Measurements on Br2Pb (Pnma) find a volume of 30.32 Å³/atom (diffraction). At the rVV10 level, cotunnite-type Br2Pb (Pnma) shows an atomic volume of 31 Å³ per atom.
As measured, CdI6Tl4 (P4/mnc) has a volume of 37.16 Å³/atom (293 K, diffraction). At the HSE06+D3 level, tetragonal CdI6Tl4 (P4/mnc) shows an atomic volume of 35 Å³ per atom.
In the lab, IKO4 (I41/a) shows a volume of 17.49 Å³/atom (diffraction). According to r²SCAN+rVV10, tetragonal IKO4 (I4_1/a) has an atomic volume of 17 Å³ per atom.
Measurements on Cl2Cr (Pnnm) find a volume of 22.88 Å³/atom (diffraction). According to PBEsol, orthorhombic Cl2Cr (Pnnm) has an atomic volume of 22 Å³ per atom.
Experiment gives Cu2Sb (P4/nmm) a volume of 16.28 Å³/atom (diffraction). According to r²SCAN+D4, Cu2Sb (P4/nmm) has an atomic volume of 16 Å³ per atom.
As measured, HfSi (Pnma) has a volume of 16.97 Å³/atom (diffraction). According to rev-vdW-DF2, FeB-type HfSi has an atomic volume of 17 Å³ per atom.
In the lab, AlI3 (P21/c) shows a volume of 41.17 Å³/atom (diffraction). At the r2SCAN level, AlI3 (P21/c) shows an atomic volume of 45 Å³ per atom.
When NiSi (Pnma) is measured, the volume is 12.09 Å³/atom (diffraction). At the MS2 level, MnP-type NiSi (Pnma) shows an atomic volume of 12 Å³ per atom.
Experimentally, Sc5Sn3 (P63/mcm) has a volume of 22.85 Å³/atom (diffraction). At the r²SCAN+D4 level, hexagonal Sc5Sn3 (P6_3/mcm) shows an atomic volume of 23 Å³ per atom.
When BrRb (Fm-3m) is measured, the volume is 40.65 Å³/atom (diffraction). At the PET-OMATPES (a learned potential that was trained on r²SCAN), at its own relaxed structure and not DFT's level, rock-salt BrRb shows an atomic volume of 42 Å³ per atom.
In experiments on CoS2 (Pa-3), the volume is 14.16 Å³/atom (295 K, diffraction). At the r²SCAN+D4 level, CoS2 (Pa-3) shows an atomic volume of 14 Å³ per atom.
Experiment gives OsTe2 (Pa-3) a volume of 21.81 Å³/atom (diffraction). At the revTPSS level, OsTe2 (Pa-3) shows an atomic volume of 22 Å³ per atom.
Experiment gives BBr3O7Pb7 (C2/c) a volume of 21.17 Å³/atom (293 K, diffraction). At the vdW-DF2 level, monoclinic BBr3O7Pb7 (C2/c) shows an atomic volume of 24 Å³ per atom.
Experiment gives CaF3Rb (Pm-3m) a volume of 17.56 Å³/atom (diffraction). According to r²SCAN+rVV10, cubic CaF3Rb has an atomic volume of 17 Å³ per atom.
Measurements on AuCdCsS2 (Cmme) find a volume of 27.93 Å³/atom (diffraction). According to HSEsol, orthorhombic AuCdCsS2 (Cmme) has an atomic volume of 28 Å³ per atom.
Experiment gives RhPb (P6/mmm) a volume of 20.61 Å³/atom (diffraction). According to LDA, RhPb (P6/mmm) has an atomic volume of 20 Å³ per atom.
Experiment gives SiV3 (Pm-3n) a volume of 13.15 Å³/atom (diffraction). According to PBE, A15 SiV3 (Pm-3n) has an atomic volume of 13 Å³ per atom.
In experiments on Eu3In2P4 (Pnnm), the volume is 25.59 Å³/atom (90 K, diffraction). At the r2SCAN level, orthorhombic Eu3In2P4 (Pnnm) shows an atomic volume of 25 Å³ per atom.
According to PBE, Au2HfAl (Fm-3m) has an atomic volume of 18 Å³ per atom.
At the LAK level, chalcopyrite P2SiZn shows an atomic volume of 19 Å³ per atom.
In the lab, La (P63/mmc) shows a volume of 37.42 Å³/atom (diffraction). According to r²SCAN0, α-La has an atomic volume of 40 Å³ per atom.
In experiments on As2Zn3 (P42/nmc), the volume is 20.33 Å³/atom (diffraction). At the PET-OMat (a learned potential that was trained on PBE), at its own relaxed structure and not DFT's level, tetragonal As2Zn3 (P4_2/nmc) shows an atomic volume of 21 Å³ per atom.
As measured, MnO4Pb2 (P-421c) has a volume of 14.98 Å³/atom (diffraction). According to r²SCAN+D4, tetragonal MnO4Pb2 (P-42_1c) has an atomic volume of 15 Å³ per atom.
In experiments on AsO5RbTi (Pna21), the volume is 14.78 Å³/atom (10 K, diffraction). At the r2SCAN level, KTP-type AsO5RbTi shows an atomic volume of 15 Å³ per atom.